compound; symmetry; case; experiment; functional; remark; result
Te₂Se; R3m; +2.4% biaxial strain in (0001), no Poisson relaxation; -; PBEsol+D3; -; calculated band gap 0.22 eV
V₅Nb₃; P4/mmm; -; -; r²SCAN; -; density of states within about 0.2 eV of the Fermi level 1.540 states/eV per atom
HfZrSnTe₆; P3m1; (112̄0) biaxial strain, ε = +1.6%; -; r2SCAN+rVV10; -; strain normal to the (11-20) plane -0.650 %
Pt₆PbAl; P4/mmm; -; -; PET-OMat-S (machine-learned potential); -; bulk modulus 183 GPa
21H-SiC; P3m1; -2% biaxial strain in the (0001) plane; unstrained SiC (α, wurtzite, P63mc): electron mass = 0.6 m_e; GFN1-xTB (tight binding); -; electron effective mass 0.69 electron masses
Hg4S2SeTe; P-4m2; -; -; r²SCAN; -; "density 7.610 g/cm³; mean distance to the nearest neighbour 2.635 Å; lattice constant a 4.371 Å; lattice constant c 12.26 Å; mean distance from the Hg site to its 4 nearest neighbours 2.672 Å"
InGaZnO₄; R3m; (101̄0) biaxial strain, ε = +1.5%; unstrained InGaZnO4 (R-3m): band gap = 3.27 eV (powder, optical gap); r²SCAN; -; calculated smallest direct gap 1.591 eV
CeZnIn; P6₃/mmc; -; -; GGA-PBEsol; -; formation energy -0.31 eV per atom
CaNiSi₂; Cmcm; -; -; HISS; -; "density of states within about 0.2 eV of the Fermi level 0.276 states/eV per atom; shear modulus (Hill average) 62.07 GPa; Young's modulus (Hill average) 155.5 GPa; Poisson's ratio (Hill average) 0.253; longitudinal speed of sound in a polycrystal 6.928 km/s; transverse speed of sound in a polycrystal 3.986 km/s"
MgGe₂Sn₂O₅; Cm; -; -; GGA-PBEsol; doubtful: the cell's symmetry or starting geometry may have kept it from a lower structure; hole mass (harmonic mean over directions) 1.511 m_e
Pb₃O₄; Pbam; +1% biaxial strain in (001), no Poisson relaxation; unstrained Pb3O4 (P42/mbc): band gap = 2.1 eV (diffuse reflectance spectroscopy); HSE; -; calculated band gap 2.08 eV
ZrTi₅Ga₂O₂; Amm2; -; -; PBEsol+DMFT; -; "largest lasting moment of a d shell in the paramagnet 0.184 μB; largest instantaneous moment of a d shell 1.617 μB; mass enhancement of the quasiparticles 1.215"
CrGa₃; I4/mmm; -; -; GGA-PBEsol; not the ground state; formation energy 0.03 eV per atom
Mo2Co3Si4; Imm2; +2.4% biaxial strain in the (001) plane; -; r²SCAN; doubtful; energy relative to the unstrained cell 16.28 meV/atom
TiMo₂SiN₂; P4mm; same cell size and shape as CrMo₂SiN₂; -; r²SCAN; -; density of states within about 0.2 eV of the Fermi level 0.838 states/eV per atom
Pd9SnPb2; P-3m1; -; -; GGA-PBEsol; -; volume 16.2 Å³ per atom
RbZnBi; P4/nmm; -; -; HSE; -; calculated band gap 0.00 eV
hexagonal SrNiO3; P63/mmc; -; -; LDA; -; hole mass (harmonic mean over directions) 3.201 m_e
C₂₀H₁₂N₄NiS₈; P1̄; at 3 GPa; C20H12N4NiS8 (P-1) at ambient pressure: volume = 13.13 Å³/atom (293 K, diffraction); r2SCAN+D3(BJ); -; volume 10.8 Å³ per atom
Ag₃BrI₂; Imm2; -; -; LDA; doubtful: it includes the strain energy of another functional's geometry; formation energy -0.41 eV per atom
NiIn₅; I4/mcm; (001) biaxial strain, ε = -0.75%; -; GGA-PBEsol; -; "density of states within about 0.4 eV of the Fermi level 0.360 states/eV per atom; energy relative to the unstrained cell 0.393 meV/atom; mean in-plane stress, positive in tension -0.608 GPa"
NiAgCu₆; P2/m; at 7.5 GPa; -; r2SCAN+rVV10; -; volume 11.4 Å³ per atom
PdPtB; P2/m; -; -; HISS; doubtful: it includes the strain energy of another functional's geometry; energy relative to the Pmn21 order -18.59 meV/atom
Sc8Ru2LiZn; I4/mmm; -; -; GGA-PBEsol; -; density of states within about 0.4 eV of the Fermi level 1.090 states/eV per atom
SrPdCuZn; R3m; -; -; GGA-PBEsol; -; volume 20.8 Å³ per atom
Na₃PuO₄; Fmmm; +3.6% biaxial strain in (001), no Poisson relaxation; -; SOGGA; -; largest spin moment on one atom 3.313 μB
Sc₄ZrO; C2/c; +3% strain applied along the [100] axis; -; SevenNet-0 (machine-learned potential); -; "energy relative to the unstrained cell 0.195 meV/atom; uniaxial stress, positive in tension -1.146 GPa"
Ba4O2TeSe; Amm2; -; -; r²SCAN; -; volume 32.0 Å³ per atom
ScTi₂AsO₆; R3; -; -; r²SCAN; -; "density 4.333 g/cm³; mean distance to the nearest neighbour 1.918 Å; lattice constant a 5.370 Å; lattice constant c 14.35 Å; mean distance from the As site to its 6 nearest neighbours 2.223 Å"
Cd₅Cu; P4/mmm; -; -; MACE-MPA-0 (machine-learned potential); -; volume 20.3 Å³ per atom
Sn2As2Te5; P-3m1; -1.5% biaxial strain in the (0001) plane; -; r2SCAN+rVV10; -; "lattice constant a 4.170 Å; lattice constant c 17.56 Å; density 6.438 g/cm³; mean distance to the nearest neighbour 2.965 Å; shortest distance from As to its first shell of neighbours 2.834 Å; longest distance from As to its first shell of neighbours 3.028 Å"
wurtzite CdS; -; -; band gap = 2.42 eV (bulk); HSE; -; calculated smallest direct gap 2.195 eV